First-principles data

lead iron niobium oxide (Pb2FeNbO6) (#123), biaxial ε∥ = +1.5%, (100) plane / GGA-PBEsol / volume: 12.6 Å^3/atom
MnPS3 (C2/m), +2.25% uniaxial strain along [010] / r2SCAN+rVV10 / volume: 20.6 Å^3/atom
In3GaN3As (Pm), -1.2% uniaxial strain along [100] / GFN1-xTB (tight binding) / volume: 17.9 Å^3/atom
Fe2SeTe (#99), biaxial ε∥ = -3.6%, (001) plane / rev-vdW-DF2 / volume: 18.7 Å^3/atom
zinc-blende cadmium sulfide / GGA-PBE / volume: 26.1 Å^3/atom; vs experiment: volume = 24.81 Å³/atom (diffraction)
lithium gallate (#156) / GGA-PBEsol / volume: 10.8 Å^3/atom; vs experiment: LiGaO2 (Pna21): volume = 10.75 Å³/atom (diffraction)
cesium sodium copper telluride (CsNa2CuTe2) (#99) / GGA-PBEsol / volume: 35.7 Å^3/atom
potassium cadmium antimonide (KCdSb) (#129), biaxial ε∥ = -1%, (001) plane / DFT-LDA / volume: 29.1 Å^3/atom